r2SCAN run on In4BSb5 in Imm2, No. 44, (001) plane strained biaxially by +0.5% finished: lattice parameter a = 4.448 Å, b = 22.43 Å, c = 6.294 Å, ρ = 5.706 g/cc, mean NN distance = 2.625 Å, smallest first-neighbour distance of indium = 2.797 Å
PET-OMat-S (machine-learned potential) run on MnFe2In in Fm-3m (remark: not the ground state) finished: modulus of rigidity (Hill average) = 51.15 GPa, isotropic Young's modulus in the Voigt–Reuss–Hill (VRH) scheme = 141.4 GPa, elastic stiffness coefficient c11 = 230.5 GPa, elastic stiffness coefficient c12 = 185.2 GPa, elastic stiffness coefficient c44 = 87.33 GPa, Poisson's ratio (Hill) = 0.382
HSEsol run on CsCl-type ruthenium monoaluminide, [001], [110] shear strain component = +4.5% finished: computed electronic band gap = 0.00 eV; vs experimental value: unstrained RuAl (Pm-3m): band gap 0 eV (metallic, no gap)
HSE06 run on Al4NPAs2 in P-42m, -1% biaxial strain in the (001) plane finished: computed minimum direct band gap = 0.582 eV, E_strain = 1.834 meV per atom, average in-plane stress (tensile positive) = -1.617 GPa
PBEsol run on Cs2RbZn3H9 in R-3m, No. 166 (remark: without LO-TO splitting) finished: highest optical phonon frequency at Γ = 1255 cm-1
MS0 run on InGaAl2Sb4 in P-42m, No. 111 finished: volume = 30.7 A^3/atom
r2SCAN run on Ta2Ru3 in I4/mmm, No. 139 finished: E_f = -0.30 eV atom⁻¹
r2SCAN run on zinc-blende boron monophosphide, [110] axis strained uniaxially by -1% finished: E_strain = 1.486 meV per atom, stress along the uniaxial loading direction (positive for tension) = -4.116 GPa
r2SCAN run on TaMo7 in I4/mmm, No. 139 finished: lattice parameter a = 4.475 Å, c = 12.70 Å, ρ = 11.13 g/cc, mean NN distance = 2.734 Å
r2SCAN run on Ta2CoAl3 in R-3m, at 2.5 GPa finished: mean density of states in a window of roughly ±0.2 eV centred on EF = 0.741 states/eV per atom, direction-averaged Drude plasma frequency = 3.428 eV, in-plane Drude plasma frequency = 3.328 eV, ρ0λ averaged over transport directions = 14.01 10⁻¹⁶ Ω m², in-plane ρλ product = 14.86 10⁻¹⁶ Ω m², product of resistivity and electron mean free path along the c direction = 12.57 10⁻¹⁶ Ω m²
r2SCAN run on Ge5Sn in Imm2 finished: mean density of states in a window of roughly ±0.2 eV centred on EF = 0.009 states/eV per atom
LDA run on Ga3BN2P2 in P-4m2, No. 115 finished: computed electronic band gap = 0.29 eV